## CuAgN2O4 [Cm, monoclinic]
PBE results
ΔHf: -0.16 eV per atom

## InBN2 [R3m, rhombohedral], at 5 GPa
AM05 results
hole eff. mass (directional harmonic avg.): 0.364 m0

## PdS (palladium(II) sulfide) [P63/mmc, hexagonal]
PBE results
ΔHf: -0.17 eV per atom
experiment: PdS (P42/m): formation enthalpy = -75 kJ/mol, or -0.389 eV/atom

## Ag6InSn [P4/mmm, tetragonal], +2% biaxial strain in the (100) plane, other dimensions held
PBE results
mean nearest-neighbour distance: 3.025 Å
smallest first-neighbour distance of indium: 3.022 Å
distance from In to its farthest first-shell neighbor: 3.052 Å

## Cs3NbO8 [I-42m], on the lattice of Rb3NbO8
r²SCAN results
mean nearest-neighbour distance: 1.859 Å
average distance from the Cs site to its first coordination shell: 3.055 Å

## HfSiO4 (hafnium orthosilicate) [Fmmm, orthorhombic]
MACE-MPA-0 (machine-learned potential) results
volume: 24.0 Å^3/atom
experiment: HfSiO4 (I41/amd): volume = 10.73 Å³/atom (diffraction)

## BaHfSi3O9 [P-6c2], +0.8% biaxial strain in the (0001) plane
r²SCAN results
a-axis lattice constant: 6.818 Å
lattice constant c: 9.947 Å
theoretical density: 4.513 g/cc
mean nearest-neighbour distance: 1.736 Å
smallest first-neighbour distance of barium: 2.800 Å
distance from Ba to its farthest first-shell neighbor: 2.800 Å
experiment: unstrained BaHfSi3O9 (P-6c2): a = 6.773, c = 10.005 Å (diffraction)

## PbCdS2 [P-6m2, hexagonal]
r²SCAN+rVV10 results
theoretical density: 5.098 g/cc
mean nearest-neighbour distance: 2.578 Å
a-axis lattice constant: 4.169 Å
lattice constant c: 16.61 Å
average distance from the S site to its first coordination shell: 2.622 Å

## La3NbO7 [Cmcm, orthorhombic]
revTPSS results
remark: doubtful: it includes the strain energy of another functional's geometry
ΔHf: -3.24 eV per atom

## NaCl-type strontium monoselenide, at 4 GPa
SCAN results
volume: 28.5 Å^3/atom
experiment: SrSe (Fm-3m) at ambient pressure: volume = 30.23 Å³/atom (diffraction)

## SnSiGe2 [R3m]
PBE results
density of states N(E) averaged over approximately EF ± 0.2 eV: 0.054 states/eV per atom

## LaC6 [Pm-3m, cubic]
r²SCAN results
volume: 10.7 Å^3/atom

## HfSTe, isolated sheet, +2.4% biaxial strain in its plane
LDA+SOC results
density of states N(E) averaged over approximately EF ± 0.2 eV: 0.165 states/eV per atom

## epsilon-FeSi-type nickel monosilicide
r²SCAN results
density of states N(E) averaged over approximately EF ± 0.2 eV: 0.313 states/eV per atom

## YLuO3 [P3m1], -3% biaxial strain in the (0001) plane, other dimensions held
PBEsol results
theoretical energy band gap: 4.31 eV

## NdMn2Si3 [I4/mmm, tetragonal]
PBE results
volume: 16.9 Å^3/atom

## AgIn3 [I4/mmm, tetragonal], +2% biaxial strain in the (001) plane
MACE-MPA-0 (machine-learned potential) results
volume: 24.6 Å^3/atom

## IrTe2 (iridium ditelluride) [Pnnm, orthorhombic]
PET-OMat-S (machine-learned potential) results
bulk modulus: 97 GPa
experiment: IrTe2 (P-3m1): bulk modulus = 132 GPa

## fluorite-type lutetium dihydride [Fm-3m, cubic]
PBE results
remark: doubtful: it includes the strain energy of another functional's geometry
ΔHf: -0.69 eV per atom
experiment: formation enthalpy = -208 kJ/mol, or -0.719 eV/atom

## Mg2HgZn3Te6 [P3m1, trigonal]
PET-MAD-S 1.6 (machine-learned potential) results
C44: 13.93 GPa

## TlInSeTe [Ima2, orthorhombic], +1% biaxial strain in the (010) plane
PET-OMAD-S (machine-learned potential) results
volume: 29.8 Å^3/atom

## B3AlN2Sb2 [P3m1, trigonal]
rSCAN results
density of states N(E) averaged over approximately EF ± 0.2 eV: 0.178 states/eV per atom

## HfTiO4 [P-4m2], at 12 GPa
WC results
theoretical direct gap Eg,dir: 2.467 eV

## Sr3MgNb2O9 (strontium magnesium niobate) [P-3m1, trigonal], +1% uniaxial strain along [11-20], other dimensions held
WC results
remark: doubtful: it includes the strain energy of another functional's geometry
strain energy: 3.784 meV/atom